Calculated properties

Heusler FeCo2Ga, at 4.5 gigapascals | DFT-r2SCAN | mean atomic volume 11 Å³/atom [lab value: FeCo2Ga (Fm-3m) at ambient pressure: volume 11.80 Å³/atom (diffraction)]
Fe7Mn3 (P3m1) | DFT-PBEsol | formation enthalpy 0.0 eV/atom
Pd2SnSb (Amm2) | DFT-PBEsol (remark: doubtful) | density of states N(E) averaged over approximately EF ± 0.4 eV 0.358 states/eV per atom
Ni6CuGe (P-6m2) | N12 | magnetization M 0.1 μB/atom
BaMn2NP (Cmcm), at 7.5 gigapascals | DFT-PBEsol (remark: not the ground state) | mean atomic volume 14 Å³/atom
Mn3Al4 (I4/mmm) | PET-OMat-S (machine-learned potential) | min. optical phonon freq. at Γ (imag. as negative) 144.3 cm⁻¹
MnPd8 (I4/mmm), spins alternating (001) planes | DFT-PBEsol | mean atomic volume 14 Å³/atom
Pd9Ni2Se (P4/mmm) | MACE-MPA-0 (machine-learned potential) | single-crystal elastic constant C44 52.89 GPa | ν_VRH 0.370 | polycrystalline P-wave velocity 4.303 km s⁻¹ | transverse sound velocity vt of the polycrystalline aggregate 1.956 km s⁻¹ | Debye temperature (elastic) 267.0 K
AgSmS2 (R-3m) | PBEsol+SOC | density of states N(E) averaged over approximately EF ± 0.2 eV 2.080 states/eV per atom | maximum spin magnetic moment on a single atom 5.163 μ_B | magnitude of the largest atomic orbital magnetic moment 1.906 μ_B
Ti2Cr2C3 (R-3m), at the lattice parameters of Ti2Mo2C3 | DFT-r2SCAN | DOS spin polarization near EF 41.67 % | maximum spin magnetic moment on a single atom 2.109 μ_B
TaMoCo (P3m1) | DFT-PBEsol | density of states N(E) averaged over approximately EF ± 0.2 eV 1.166 states/eV per atom | mean Fermi velocity ⟨vF⟩ 3.277 10⁵ m/s | DOS spin polarization near EF -9.95 % | maximum spin magnetic moment on a single atom 0.608 μ_B
LiRuO3 (R3c) | DFT-PBEsol | theoretical band gap 0.0 eV